{"compound": "HfZr5N4", "space_group": "C2/m", "method": "r²SCAN", "cell volume per atom [Å³/atom]": 14.5}
{"compound": "ZnTi2N", "space_group": "P6_3/mmc, #194", "method": "r²SCAN", "cell volume per atom [Å³/atom]": 13.1}
{"compound": "VHoB4", "space_group": "Pbam, #55", "method": "r²SCAN", "cell volume per atom [Å³/atom]": 9.9}
{"compound": "MoThSi2", "space_group": "Cmcm, #63", "method": "r²SCAN", "cell volume per atom [Å³/atom]": 19.2}
{"compound": "NiK2O2", "space_group": "I4/mmm, #139", "method": "HSE06", "cell volume per atom [Å³/atom]": 20.2, "lab value": "volume = 20.06 Å³/atom (diffraction)"}
{"compound": "SnZn2S4", "space_group": "I-42m, #121", "method": "HSE06", "cell volume per atom [Å³/atom]": 23.0}
{"compound": "SnCsSeS2", "space_group": "P-1, #2", "method": "r²SCAN+rVV10", "cell volume per atom [Å³/atom]": 31.1}
{"compound": "NiAs-type BiNi", "method": "PBEsol", "cell volume per atom [Å³/atom]": 18.9}
{"compound": "Ni2TiAl", "space_group": "Fm-3m", "method": "r²SCAN", "cell volume per atom [Å³/atom]": 12.5}
{"compound": "YScP2O8", "space_group": "I-4m2, #119", "method": "r²SCAN", "cell volume per atom [Å³/atom]": 11.3}
{"compound": "Cd5TeSe4", "space_group": "I-4m2, #119", "method": "r²SCAN", "cell volume per atom [Å³/atom]": 30.1}
{"compound": "scheelite-type MoCaO4", "method": "r²SCAN+U", "cell volume per atom [Å³/atom]": 12.9, "lab value": "volume = 12.99 Å³/atom (298 K, diffraction)"}